Calculated properties

ScAlN2 (P4/mmm), +3% biaxial strain in the (100) plane; PBE (remark: without LO-TO splitting); highest zone-center phonon: 556 cm-1
HfZrMo2O8 (C222); CHGNet 0.3.0 (machine-learned potential); lowest optical phonon at the zone centre (negative if imaginary): 69.82 cm⁻¹
orthorhombic germanium selenide; rev-vdW-DF2; density: 5.328 g/cm³; mean distance to the nearest neighbour: 2.575 Å; lattice constant a: 11.13 Å; lattice constant b: 3.905 Å; lattice constant c: 4.350 Å; shortest distance from Ge to another atom: 2.575 Å [expt.: density = 5.529 g/cm³ (orthorhombic), a = 10.84 Å (orthorhombic layered alpha phase, powder, Pnma setting, X-ray diffraction reference card, on the paper's own axes)]
lithium fluoride (LiF); HSE06@PBE; calculated band gap: 11.62 eV [expt.: band gap = 13.7 eV (rock salt, mostly low-temperature values)]
γ-TaNO; PBE (remark: doubtful: it includes the strain energy of another functional's geometry); formation energy: -2.04 eV/atom
CdZnO2 (P3m1), -1% uniaxial strain along [0001]; PBE (remark: doubtful: the gap is so narrow that the bands may be crossed or inverted); calculated smallest direct gap: 0.049 eV
Ge2ZrTiO6 (P4/mmm); SevenNet-0 (machine-learned potential); lowest optical phonon at the zone centre (negative if imaginary): -302.8 cm⁻¹
Li2BiAsSnS6 (P3); LDA; electron effective mass: 0.39 m_e
YGa2N3 (P-3m1); PET-MAD-S 1.6 (machine-learned potential); elastic constant C44: 92.50 GPa; Poisson's ratio (Hill average): 0.303; longitudinal speed of sound in a polycrystal: 7.047 km/s; transverse speed of sound in a polycrystal: 3.749 km/s; elastic Debye temperature: 560.0 K
SrPbTi2O6 (P4/mmm); optB88-vdW (remark: doubtful); hole mass (harmonic mean over directions): 1.473 m_e
CdHgSSe (R3m); PET-OMAD-S (machine-learned potential); volume: 26.7 Å³/atom
Pb2HfTiO6 (P4mm), +1.6% biaxial strain in the (001) plane; PW91; calculated band gap: 1.74 eV